DFT results

Formula & Space group & Case & Functional & Remark & Result & experiment \\
\hline
ordered Sn$_{0.5}$Ge$_{0.5}$ & P6$_3$mc & external pressure of 1.5 GPa & DFT-PBEsol & - & volume 27.7 Å³ per atom & - \\
ordered SnSe$_{0.5}$Te$_{0.5}$ & - & 2D sheet & rev-vdW-DF2 & - & mean distance to the nearest neighbour 2.864 Å; height between the outermost atoms 9.205 Å; lattice constant a 4.373 Å; lattice constant b 4.503 Å; mean distance from the Sn site to its first shell of neighbours 2.889 Å & - \\
Sr$_2$ZrSnO$_6$ & C2/m & - & DFT-PBE & - & lowest optical phonon at the zone centre (negative if imaginary) 61.93 cm⁻¹ & - \\
Ta3NbCo8 & R3m & +3% biaxial strain in the (0001) plane & DFT-PBE & - & volume 13.1 Å³ per atom & - \\
TaWN$_2$ & Imm2 & biaxial ε$_∥$ = +0.5%, (001) plane & DFT-PBE & - & density of states within about 0.2 eV of the Fermi level 0.358 states/eV per atom; mean Fermi velocity 5.323 10⁵ m/s; energy relative to the unstrained cell 1.205 meV/atom; mean in-plane stress, positive in tension 3.801 GPa & - \\
MnFePt$_6$ & P4/mmm & - & DFT-r2SCAN & doubtful & density of states at the Fermi level 0.650 states/eV per atom; spin polarisation near the Fermi level 8.78 % & - \\
rutile stannic oxide & P4$_2$/mnm & - & DFT-r2SCAN & - & volume 12.1 Å³ per atom & volume = 11.91 Å³/atom (diffraction) \\
Au3Cu5Sn8 & Pm & +3% uniaxial strain along [001], other dimensions held & WC & - & density of states within about 0.4 eV of the Fermi level 0.334 states/eV per atom & - \\
NaInRe$_2$O$_8$ & I-4 & - & AM05 & - & hole mass (harmonic mean over directions) 1.781 m_e & - \\
ScNbSe$_4$ & P-6m2 & - & DFT (LDA) & - & volume 21.5 Å³ per atom & - \\
Sr$_2$TiNbO$_6$ & I4/m & uniaxial strain ε = -2% along [100] & DFT-r2SCAN & - & lattice constant c 8.015 Å; density 5.502 g/cm³; mean distance to the nearest neighbour 2.114 Å; shortest distance from Sr to its first shell of neighbours 2.656 Å; longest distance from Sr to its first shell of neighbours 2.972 Å; mean transverse strain 0.526 % & - \\
TiO2 & P3221 & - & PET-OMat-S (machine-learned potential) & - & volume 20.2 Å³ per atom & TiO2 (P42/mnm): volume = 10.41 Å³/atom (diffraction) \\
NbWSe$_4$ & P-6m2 & biaxial ε$_∥$ = +1.2%, (0001) plane & GFN1-xTB (tight binding) & - & density of states within about 0.2 eV of the Fermi level 0.792 states/eV per atom; energy relative to the unstrained cell 2.608 meV/atom; mean in-plane stress, positive in tension 1.800 GPa & - \\
ZrHfO4 & P-4m2 & +3.6% uniaxial strain along [110] & PET-OMat-S (machine-learned potential) & - & energy relative to the unstrained cell 17.86 meV/atom; uniaxial stress, positive in tension 13.86 GPa & - \\
Rb2Sn2Cl3I3 & Pmmm & - & LAK & - & theoretical band gap 0.35 eV & - \\
K$_4$CdP$_2$ & R-3m & - & DFT-PBE & - & theoretical band gap 0.92 eV & - \\